{"formula": "BiSe2", "sg": "P-1", "case": "at 1 GPa", "xc": "rVV10", "volume [Å³/atom]": 29.4}
{"formula": "C24H20Si", "sg": "#114", "xc": "rVV10", "volume [Å³/atom]": 9.5, "measured": "volume 10.29 Å³/atom (293 K, diffraction)"}
{"formula": "Mn2Co3Ge", "sg": "P63/mmc", "xc": "GGA-PBEsol", "volume [Å³/atom]": 11.9}
{"formula": "CaCu4MgSb4Sr2", "sg": "#12", "xc": "GGA-PBEsol", "volume [Å³/atom]": 22.7}
{"formula": "W2MoSe6", "sg": "P-6m2", "xc": "HSE06+D3", "volume [Å³/atom]": 20.8}
{"formula": "LuNb2Al4", "sg": "I4/mmm", "case": "+2% biaxial strain in the (001) plane", "xc": "PET-MAD-S 1.6 (machine-learned potential)", "volume [Å³/atom]": 18.5}
{"formula": "Nb6FeBi2", "sg": "P-62m", "case": "-4.5% biaxial strain in the (11-20) plane", "xc": "MACE-MPA-0 (machine-learned potential)", "volume [Å³/atom]": 18.6}
{"formula": "Se6SnTi2", "sg": "#12", "xc": "rev-vdW-DF2", "volume [Å³/atom]": 23.9}